DFT (PBEsol) gives rock-salt TiN in Fm-3m (-3.6% uniaxial strain along [110]) a ρ(300 K) of 13.2 μΩ cm. In the lab, unstrained TiN (fcc, Fm-3m) shows a resistivity of 21.7 μΩ cm (293 K).

DFT (PBEsol) predicts that zincblende ZnS in F-43m, #216 (at a pressure of 5 GPa) (remark: without LO-TO splitting) has a highest Γ-point phonon frequency of 307 1/cm. Experimentally, ZnS (F-43m) at ambient pressure has a highest zone-centre phonon of 278 cm⁻¹ (at 16 K, by Raman scattering).